{"formula": "Cu3CdRh2", "sg": "Cmmm", "case": "using the Rh2CdZn3 cell parameters", "xc": "GGA-PBEsol", "density of states within about 0.2 eV of the Fermi level [states/eV per atom]": 1.091}
{"formula": "rhombohedral NbKO3", "sg": "R3m", "xc": "mTASK", "calculated band gap [eV]": 3.38}
{"formula": "Cu5As", "sg": "Cmmm", "case": "on the lattice of Fe5As", "xc": "r²SCAN", "remark": "doubtful: it relaxed to a cell whose proportions differ from the given one's by over 8%; without LO-TO splitting", "highest zone-center phonon frequency [cm-1]": 221}
{"formula": "NbW2", "sg": "Cmmm", "xc": "vdW-DF3-opt2", "volume [Å³/atom]": 16.4}
{"formula": "BaLiSH", "sg": "P4/nmm", "xc": "GGA-PBEsol", "volume [Å³/atom]": 20.3}
{"formula": "chalcopyrite SnZnAs2", "xc": "PET-MAD-S 1.6 (machine-learned potential)", "lowest optical phonon at the zone centre (negative if imaginary) [cm⁻¹]": 71.85}
{"formula": "PdCaO3", "sg": "P6_322", "xc": "GGA-PBEsol", "calculated smallest direct gap [eV]": 1.786}
{"formula": "Mn2SrP2", "sg": "Fmmm", "xc": "r²SCAN", "density of states within about 0.4 eV of the Fermi level [states/eV per atom]": 0.534, "spin polarisation near the Fermi level [%]": -21.41, "largest spin moment on one atom [μB]": 2.176}
{"formula": "Li2H6S3O", "sg": "Cm", "xc": "HSE06+D3", "highest zone-centre vibration of the computed cell [cm⁻¹]": 3892}
{"formula": "Al4RhTi", "sg": "Cmmm", "xc": "r2SCAN+SOC", "density of states within about 0.2 eV of the Fermi level [states/eV per atom]": 0.639}
{"formula": "Rb2KF3", "sg": "I4/mmm", "xc": "DFT-LDA", "remark": "doubtful: it relaxed to a cell whose proportions differ from the given one's by over 8%", "volume [Å³/atom]": 25.8}
{"formula": "Cu3Fe", "sg": "P4/mmm", "xc": "EAM (force field)", "remark": "doubtful", "bulk modulus [GPa]": 130}
{"formula": "MnPtF6", "sg": "R-3", "xc": "r²SCAN", "formation energy [eV/atom]": -2.11}
{"formula": "Nb2O2IBr3", "sg": "P1", "case": "+3% uniaxial strain along [010], other dimensions held", "xc": "HSE06+D3(BJ)", "calculated band gap [eV]": 1.70}
{"formula": "Pb2SeTe", "sg": "R-3m", "case": "under biaxial strain of +3% in the (0001) plane, other dimensions fixed", "xc": "GFN1-xTB (tight binding)", "lowest optical phonon at the zone centre (negative if imaginary) [cm⁻¹]": -88.09}
{"formula": "zircon-type VBiO4", "case": "(001) biaxial strain, ε = +1.5%", "xc": "HSE", "volume [Å³/atom]": 14.6, "observed": "unstrained VBiO4 (I41/amd): volume = 14.63 Å³/atom (diffraction)"}
{"formula": "Al2GaAs3", "sg": "I-4m2", "xc": "HSE", "calculated smallest direct gap [eV]": 2.119}
{"formula": "Ga3InP3Sb", "sg": "P3m1", "case": "(11-20) biaxial strain, ε = -0.8%", "xc": "HSE", "volume [Å³/atom]": 23.5}
{"formula": "Al3GaPAs2Sb", "sg": "P1", "xc": "r²SCAN", "remark": "doubtful", "mean electron effective mass [m_e]": 0.23}
{"formula": "Hg3CdSnS5", "sg": "R3m", "xc": "SevenNet-l3i5+D3(BJ) (machine-learned potential)", "remark": "without LO-TO splitting", "highest zone-center phonon frequency [cm-1]": 292}
{"formula": "RuCaO4", "sg": "I4_1/a", "case": "(001) biaxial strain, ε = +0.5%", "xc": "optB88-vdW", "net magnetic moment [μB/atom]": 0.00}
{"formula": "epsilon-Ti2N", "sg": "P42/mnm", "case": "+0.75% uniaxial strain along [110]", "xc": "GGA-PBEsol", "density of states within about 0.2 eV of the Fermi level [states/eV per atom]": 0.485, "energy relative to the unstrained cell [meV/atom]": 0.823, "uniaxial stress, positive in tension [GPa]": 2.877}
{"formula": "Ga2Li2SeS3", "sg": "C2", "xc": "GGA-PBEsol", "longitudinal speed of sound in a polycrystal [km/s]": 4.647, "transverse speed of sound in a polycrystal [km/s]": 2.479, "elastic Debye temperature [K]": 301.4}
{"formula": "InCaGeH", "sg": "P3m1", "xc": "HSE", "calculated smallest direct gap [eV]": 1.543}
{"formula": "Al3GaPAs3", "sg": "Cm", "case": "(010) biaxial strain, ε = -0.5%", "xc": "GGA-PBEsol", "remark": "without LO-TO splitting", "highest zone-center phonon frequency [cm-1]": 418}
{"formula": "InNi2Au", "sg": "F222", "xc": "HSE", "calculated band gap [eV]": 0.00}
{"formula": "Mg3BeS4", "sg": "Cm", "xc": "r2SCAN+D3(BJ)-ATM", "remark": "doubtful", "mean electron effective mass [m_e]": 0.48}
{"formula": "Al5RuTaTi", "sg": "P4/mmm", "xc": "HLE17", "density of states within about 0.2 eV of the Fermi level [states/eV per atom]": 0.704}
{"formula": "Sn3Si6C", "sg": "Imm2", "xc": "GGA-PBEsol", "volume [Å³/atom]": 21.5}
{"formula": "GaAl3N4", "sg": "R3m", "xc": "GGA-PBEsol", "volume [Å³/atom]": 10.7}
{"formula": "ZrAl2MgO6", "sg": "P-3m1", "xc": "HSE", "calculated band gap [eV]": 3.22}
{"formula": "Pt3Ir6ZrHf2", "sg": "C2/m", "xc": "rev-vdW-DF2", "density of states within about 0.4 eV of the Fermi level [states/eV per atom]": 0.532}